formula & space group & theory & V/N [A^3/atom] & experimental value \\
\hline
CaGe2Ir3 & P6/mmm, hexagonal & r²SCAN & 17.2 & - \\
CaClF & Pnma & PBE & 21.2 & CaClF (P4/nmm): volume = 17.23 Å³/atom (diffraction) \\
Li2PtSe2 & C2/m, monoclinic & r2SCAN+rVV10 & 18.4 & - \\
Cs6I2O & P4/mnc, tetragonal & PBE & 59.9 & - \\
CoMn2O6 & P42/mnm & r²SCAN & 8.9 & - \\
Ba2LuNbO6 & Fm-3m & PBE & 15.0 & - \\
Co6Gd2Ni9Rh2 & R-3m, rhombohedral & PBE & 13.1 & - \\
ScB2C & Pbam & r²SCAN & 9.3 & - \\
Bi2Cs2LaLi & P-4m2, tetragonal & r²SCAN & 43.7 & - \\
CuLuSe2 & P3m1, trigonal & PBE & 22.7 & - \\
Mn3V2O8 (manganese orthovanadate) & C2/m, monoclinic & r2SCAN+U & 10.8 & Mn3V2O8 (Cmce): volume = 11.96 Å³/atom (153 K, diffraction) \\
Ga3K2 & I4/mmm, tetragonal & r²SCAN & 27.3 & - \\
AsFeMnO5 & C2/c, monoclinic & PBE+U & 12.8 & - \\
AgC2KN2 & P-31m, trigonal & r²SCAN & 22.5 & AgC2KN2 (P-31c): volume = 23.02 Å³/atom (diffraction) \\
MgV2O6 & C2 & r²SCAN & 17.0 & MgV2O6 (C2/m): volume = 11.28 Å³/atom (diffraction) \\
Co3F12Mn & P-1, triclinic & r2SCAN+U & 12.0 & - \\
SrZrTeO6 & P312 & r²SCAN & 14.9 & - \\
BaCdSn & P-62m, hexagonal & r²SCAN & 32.5 & - \\
Fe2NiSi3Ti & C2/m, monoclinic & r²SCAN & 12.4 & - \\
CsLiMn2Sb2 & I4mm, tetragonal & HSE06 & 29.9 & - \\
BeF6Pd & P-1, triclinic & r2SCAN+rVV10 & 12.5 & - \\
BrCl2Cu3 & I-4m2, tetragonal & r2SCAN+rVV10 & 19.9 & - \\
Co3Mg2O5 & P-1, triclinic & r2SCAN+U & 9.6 & - \\
B2Pt6TmYb & P4mm, tetragonal & PBE & 15.9 & - \\
Fe4Ni3H3 & R3 & r²SCAN & 8.5 & - \\
FeRuO4 & Cmmm & r²SCAN & 10.3 & - \\
BeF5Sb & Pna21, orthorhombic & r2SCAN+rVV10 & 13.1 & - \\
Nb2N (diniobium nitride) & P-3m1, trigonal & r²SCAN & 13.7 & - \\
Br6HgZn2 & C2/m, monoclinic & r2SCAN+rVV10 & 32.0 & - \\
Al2B2Fe3 & Cmmm, orthorhombic & r²SCAN & 10.0 & - \\
Cl4CoFe & Imma, orthorhombic & r2SCAN+rVV10 & 20.7 & - \\
CaCoH5 & Immm & PBE & 8.4 & - \\